Benchmark for double perovskite Cs2AgInBr6 (Fm-3m)

Lattice constant a: calculated: PBE 11.21 Å; r2SCAN 11.06 Å; PBEsol 10.91 Å | measured: 11 Å (cubic double perovskite, powder, XRD)
Band gap: calculated: LDA+SOC 0.00 eV; HSE06 1.33 eV; WC 0.00 eV; PBE0 1.88 eV; LDA (VWN) 0.00 eV; optB86b-vdW 0.00 eV; r²SCAN+D3(BJ) 0.70 eV; r²SCAN+rVV10 0.69 eV; revTPSS 0.34 eV; PBE+D3(BJ) 0.19 eV; PBEsol 0.00 eV; LDA 0.00 eV; r2SCAN 0.72 eV; PBE 0.21 eV | measured: 2.36 eV (optical gap, powder, diffuse reflectance)